| crystal | symmetry | system | theory | remark | result | experimental value |
|---|---|---|---|---|---|---|
| MoP2 | C2/m | - | r2SCAN | - | average volume per atom 14.6 Å^3/atom | - |
| trigonal Ru₂NiAl₃ | P3̄m1, #164 | pressure: 2.5 GPa | r2SCAN | without LO-TO splitting | highest Γ-point phonon frequency 370 cm^-1 | - |
| CdZn4Te5 | R3m | - | HISS | - | average electron effective mass 0.12 m_0 | - |
| GdScO3 | Pnma | -3% uniaxial strain along [001], other dimensions held | MACE-MPA-0 (machine-learned potential) | - | energy relative to the unstrained structure 10.09 meV atom⁻¹; σ (uniaxial, tension positive) -8.518 GPa | - |
| rhombohedral Li₂CdPbBr₆ | R3, #146 | - | optB88-vdW | - | average electron effective mass 0.71 m_0 | - |
| tetragonal TaTiSi | I4/mmm, #139 | - | r²SCAN+rVV10 | - | calculated band gap 0.00 eV | - |
| tetragonal GaAl₂N₃ | I4̄m2, #119 | pressure: 3 GPa | HSE06+BSE | - | refractive index n at 589 nm with electron-hole interaction 2.319 | GaAl2N3 (alloy, P63mc): refractive index 2.211 (film, along c, prism coupling at 632.8 nm) |
| orthorhombic LaSn | Cmcm, #63 | - | SG4 | - | formation energy -0.90 eV/atom | - |
| KSnH | P21/m | - | vdW-DF-C09 | - | incompressibility 18 GPa | - |
| orthorhombic K₅H₄Cl | Immm, #71 | - | SOGGA | - | calculated minimum direct energy gap 3.493 eV | - |
| cubic PbWO₃ | Pm3̄m, #221 | - | LDA | - | average volume per atom 12.5 Å^3/atom | - |
| Zr2Mo3Ir | R-3m | - | mBEEF | - | near-Fermi-level density of states (DOS, window half-width ≈ 0.2 eV) 0.727 states/eV per atom | - |
| cubic Pt₄Al₇Sn | P4̄3m, #215 | - | TPSS | doubtful | near-Fermi-level density of states (DOS, window half-width ≈ 0.4 eV) 0.368 states/eV per atom | - |
| trigonal ordered Sc₀.₂₅Ga₀.₅Al₀.₂₅N | P3m1, #156 | under biaxial strain of -1.5% in the (0001) plane | PET-OMat-S (machine-learned potential) | - | energy relative to the unstrained structure 6.125 meV atom⁻¹; average in-plane stress (tensile positive) -5.536 GPa | - |
| monoclinic TiNbAl₆ | C2/m, #12 | - | PBEsol | - | average volume per atom 15.6 Å^3/atom | - |
| monoclinic Cs₂KCdF₆ | C2/m, #12 | - | HSE06 | - | calculated band gap 0.00 eV | - |